With HSE06, we obtain for the (100) face of BaMg<sub>2</sub>AuAg [I4mm] (6.7 Å thick film) a DOS within ~0.2 eV of E<sub>F</sub> of 0.392 states/eV per atom.
Calculations on the (11-20) surface of LiBaP [P63/mmc] (9.0 Å film) with HSEsol yield an IP of 3.22 eV.
Calculations on the (010) surface of MgF2 [Pbcn] (5.6 Å film) with sX-LDA yield a theoretical direct band gap of 8.759 eV. When bulk MgF2 (P42/mnm) is measured, the band gap is 12.2 eV.
Calculations on the point defect V<sub>Si</sub><sup>×</sup> (next to 2 Ge, 4 Mo, 4 Ru and 4 Si) in Mo<sub>2</sub>Ru<sub>3</sub>Si<sub>3</sub>Ge<sub>2</sub> [P2/m] (30-atom simulation cell, with respect to the elemental phases) with r2SCAN+SOC (remark: doubtful: it includes the strain energy of another functional's geometry) yield an E<sub>form</sub> of 1.66 eV.
Calculations on the (110) face of RuPtNi<sub>2</sub>Al<sub>2</sub> [P4mm] (7.9 Å thick film) with HSE06 yield a theoretical bandgap of 0.00 eV.
With r2SCAN, we obtain for the point defect Co<sub>Ni</sub> (next to 6 Fe and 6 Ni) in Fe<sub>2</sub>Ni<sub>7</sub> [P-31m] (substituted fraction x = 1/21) a DOS within ~0.4 eV of E<sub>F</sub> of 0.884 states/eV per atom, a spin polarisation of the electronic states near the Fermi level of -67.16 %, a net spin magnetic moment per cell of 33.02 Bohr magnetons and a maximum local spin moment of 2.989 Bohr magnetons.
Calculations on the point defect V<sub>Hf</sub><sup>×</sup> in HfRhPdSn [F-43m] (32 atoms per supercell) with r2SCAN+rVV10 yield a DOS within ~0.4 eV of E<sub>F</sub> of 0.572 states/eV per atom.
Calculations on Au<sub>4</sub>Al [Cmmm] with r2SCAN+SOC yield an average volume per atom of 17.9 Å³/atom. In experiments on Au4Al (P213), the volume is 16.59 Å³/atom (diffraction).